First-principles data

With r2SCAN+U, we obtain for MnCu2AsO6 (P1) a volume of 10 Å³ per atom.
With r2SCAN+rVV10, we obtain for SnK4Se4 (Pnma) a volume of 34 Å³ per atom.
Calculations on TaTlNa2O4 (I-42m) with DFT (r2SCAN) yield a volume of 17 Å³ per atom.
Calculations on CrSrCsF6 (Imma) with r2SCAN+U yield a volume of 17 Å³ per atom.
Calculations on La4AgZn3 (P4/mmm) with DFT (r2SCAN) yield a volume of 27 Å³ per atom.
With DFT (r2SCAN), we obtain for Pt2Zn (I4/mmm) a volume of 15 Å³ per atom.
Calculations on PrLi2K5F10 (Pnma) with DFT (r2SCAN) yield a volume of 15 Å³ per atom. Experimentally, PrLi2K5F10 (Pnma) has a volume of 15.47 Å³/atom (295 K, diffraction).
Calculations on NiPd2Zn3 (P4/mmm) with DFT (r2SCAN) yield a volume of 13 Å³ per atom.
Calculations on Co3LuP2 (Pmmn) with DFT (r2SCAN) yield a volume of 13 Å³ per atom.
Calculations on AgPbI3 (Cmc21) with r2SCAN+rVV10 yield a volume of 39 Å³ per atom.
With DFT (r2SCAN), we obtain for Ga2Co2Y (P4/nmm) a volume of 16 Å³ per atom.
With DFT (r2SCAN), we obtain for ZnMn4C2As (P-6m2) a volume of 11 Å³ per atom.
Calculations on Nb3TaN (P2/m) with DFT (r2SCAN) yield a volume of 16 Å³ per atom.
Calculations on Rb2NaTlCl6 (P21/c) with r2SCAN+rVV10 yield a volume of 28 Å³ per atom.
With r2SCAN+rVV10, we obtain for AgP15 (P-1) a volume of 20 Å³ per atom.
With DFT (r2SCAN), we obtain for Zr5Ga2Al (I4/mcm) a volume of 21 Å³ per atom.
Calculations on Mg3ZnIn2 (Ibam) with DFT (r2SCAN) yield a volume of 22 Å³ per atom.
Calculations on In3ZnAg4Sr2 (P-4m2) with DFT (r2SCAN) yield a volume of 25 Å³ per atom.
Calculations on GaCo2Ca (Pmma) with DFT (r2SCAN) yield a volume of 17 Å³ per atom.
With r2SCAN+rVV10, we obtain for ReCs2Cl5F (I4mm) a volume of 28 Å³ per atom.
With DFT (r2SCAN), we obtain for InNiDy (P-62m) a volume of 20 Å³ per atom.
With r2SCAN+rVV10, we obtain for AlSr2SbTe5 (Cmc21) a volume of 33 Å³ per atom.
With DFT (r2SCAN), we obtain for SnUK2O6 (Fm-3m) a volume of 14 Å³ per atom.
With r2SCAN+rVV10, we obtain for Cs2HgI4 (P21/m) a volume of 47 Å³ per atom. Measurements on Cs2HgI4 (P21) find a volume of 50.80 Å³/atom (diffraction).